Crystal  Symmetry  Method  Average volume per atom [Å³ per atom]  observed
Sr2Si5N8  Pmn21  RPBE  12.7  -
mullite-type BiMn2O5  -  RPBE  12.2  volume = 11.59 Å³/atom (diffraction)
Ruddlesden-Popper Sr2TiO4  I4/mmm  r2SCAN+D4  13.5  volume = 13.58 Å³/atom (diffraction)
rhombohedral Ni3TeO6  R3  LDA  9.8  volume = 10.34 Å³/atom (diffraction)